Calculated properties

formula, space group, case, theory, remark, result, experiment
orthorhombic HfNAt, Pmmn, "sheet, 2 layers", sX-LDA, -, ionization energy 5.88 eV, -
tetragonal TiW4, I4/m, "(100) facet, 10.6 Å film", HSE06, -, calculated bandgap energy 0.00 eV, -
monoclinic KAgF5, C2/m, "(100) facet, 12.7 Å film", r²SCAN+D3(BJ), -, surface energy γ 0.23 J m⁻², -
orthorhombic Rh2Ni3, Immm, "(001) facet, 6.4 Å film", HSE06, doubtful: it includes the strain energy of another functional's geometry, surface energy γ 1.51 J m⁻², -
θ-MnN, -, "vanadium incorporated on the Mn sublattice, 1 in 16", HSE06, -, density of electronic states g(E) within roughly 0.4 eV on either side of the Fermi level 0.181 states/eV per atom; spin polarization ratio near the Fermi energy 17.03 %; max. atomic spin moment m_s 3.875 μB, -
Ni2SeS3, -, "neutral S vacancy in a sheet, 36-atom cell, from the pure elements", r2SCAN, -, defect formation energy 0.93 eV, -
Pt5Ni3Si8, Pm, "neutral Si vacancy (site 6 of 8), 32-atom cell", PBEsol, -, density of electronic states g(E) within roughly 0.4 eV on either side of the Fermi level 0.261 states/eV per atom, -
hexagonal TaCo6Al, P-6m2, -, HSE06, -, density of electronic states g(E) within roughly 0.4 eV on either side of the Fermi level 0.258 states/eV per atom; spin polarization ratio near the Fermi energy -6.29 %; max. atomic spin moment m_s 1.665 μB, -
B1 SrS, -, -, r2SCAN, -, polycrystalline Poisson's ratio ν (Hill average) 0.226; aggregate compressional wave velocity V_P 5.249 km s⁻¹; v_t (polycrystal) 3.123 km s⁻¹; elastic Debye temperature θ_D 340.7 K, -
Mn3Ge, I4/mmm, "Fe substituting for Mn (site 1 of 2), 1 in 24", PBEsol, -, density of electronic states g(E) within roughly 0.4 eV on either side of the Fermi level 0.749 states/eV per atom; spin polarization ratio near the Fermi energy -24.11 %; total magnetization of the cell 6.888 μB; max. atomic spin moment m_s 2.670 μB, -
trigonal RuIr2Si2, P-3m1, -, BEEF-vdW, -, density of electronic states g(E) within roughly 0.4 eV on either side of the Fermi level 0.572 states/eV per atom, -
rhombohedral La2RuAlO6, R-3, "(11-20) facet, 5.5 Å film", HSE06, -, net magnetization 0.30 Bohr magnetons per atom, -
monoclinic Pb5SnS6, P2/m, "(110) facet, 3.6 Å film", PBEsol, -, surface energy γ 0.53 J m⁻², -
RbAg2FeV2O8, P-3, "neutral V-on-Ag antisite, 42-atom cell", r2SCAN, not the ground state, calculated E_gap (HOMO-LUMO) 0.047 eV, -
hexagonal Zr6CoIn2, P-62m, "Sc_Zr defect (13-fold site), 1 in 18", PBEsol, -, density of electronic states g(E) within roughly 0.4 eV on either side of the Fermi level 1.105 states/eV per atom, -
cubic Ta3TiRh4Cu16, P-43m, -, r2SCAN, -, density of electronic states g(E) within roughly 0.4 eV on either side of the Fermi level 0.454 states/eV per atom; mixing energy relative to TaRhCu4 and TiRhCu4 in the F-43m structure -3.957 meV/atom, -
SrAgAl2Si, Imm2, "(100) surface, 4.2 Å film", LDA, -, density of electronic states g(E) within roughly 0.2 eV on either side of the Fermi level 0.469 states/eV per atom, -
monoclinic CuMgP2O7, C2/c, -, HSE06, -, mean bond length at the Mg site for 4-fold coordination 2.015 Å, -
cubic Pd6BBi2, Fm-3m, "(111) facet, 4.8 Å film", PET-OMAD-S (machine-learned potential), -, surface energy γ 0.79 J m⁻², -
monoclinic CaCoGa4, P2_1/m, "Al_Co defect, 1 in 4", GAM, doubtful: it includes the strain energy of another functional's geometry, substitution energy E_sub 0.64 eV, -
Ti2ZnGe3, -, "(110) film, about 8 Å thick (on the ordered crystal's own axes)", HISS, -, density of electronic states g(E) within roughly 0.2 eV on either side of the Fermi level 0.320 states/eV per atom, -
Heusler ZrCo2Al, -, -, HSE12s, -, calculated bandgap energy 0.00 eV, -
monoclinic Al4NP3, Cm, -, vdW-DF-C09, doubtful: it includes the strain energy of another functional's geometry, heat of formation -0.70 eV/atom, -
monoclinic ScBi4SbTe9, Cm, -, rVV10, -, "calculated direct gap E_g,dir 0.725 eV", -
A15 Ta3Au, -, "Sc_Ta defect, 8.33% Sc", r2SCAN, -, density of electronic states g(E) within roughly 0.4 eV on either side of the Fermi level 0.924 states/eV per atom, -
CdZn3Se2Te2, R3m, "(11-20) surface, 10.5 Å film", vdW-DF3-opt1, -, "calculated direct gap E_g,dir 1.305 eV", -
trigonal PuH3, P-3m1, "Sc_Pu defect, 1 in 12", optB86b-vdW, -, density of electronic states g(E) within roughly 0.4 eV on either side of the Fermi level 0.952 states/eV per atom; spin polarization ratio near the Fermi energy 8.86 %; total magnetization of the cell 4.932 μB; max. atomic spin moment m_s 4.796 μB, -
GaS, R-3m, -, B1WC, -, calculated widest DOS gap near the Fermi level E_F 2.461 eV; calculated E_gap (HOMO-LUMO) 2.461 eV, "GaS (3-layer polytype, R-3m): band gap 2.55 eV (film, room-temperature photoluminescence)"
hexagonal PdPtGe, P6_3mc, "Pt_i^{0} defect, 36-atom cell, from the pure elements", r²SCAN+SOC, doubtful: it includes the strain energy of another functional's geometry, defect formation energy 2.19 eV, -
W3P2N, R32, -, HSE06, -, calculated bandgap energy 0.00 eV, -
Hf5S8, R-3m, "N substituting for S (3-fold site), 1 in 16", vdW-DF-C09, doubtful: it includes the strain energy of another functional's geometry, substitution energy E_sub 0.35 eV, -
hexagonal La2AsSb, P6_3/mmc, -, PBEsol, -, lowest zone-center optical phonon frequency (negative if imaginary) 47.99 1/cm, -